DFT results

Crystal; Space group; Method; Remark; top zone-centre optical mode [1/cm]; experiment
ordered Mg0.5Hg0.5Se; #160; GGA-PBE; without LO-TO splitting; 258; -
gallium nitride; #194; DFT-LDA; without LO-TO splitting; 749; GaN (F-43m): highest zone-centre phonon = 552 cm⁻¹
Na2Mg2CTe; #25; PET-OMat-S (machine-learned potential); without LO-TO splitting; 582; -
calcium orthogermanate; #14; GGA-PBEsol; without LO-TO splitting; 787; -